Calculated properties

scandium aluminum oxide ScAlO3 [R3c, rhombohedral] by GGA-PBEsol → volume 9.8 Å³ per atom [measured: ScAlO3 (Pnma): volume = 9.30 Å³/atom (diffraction)]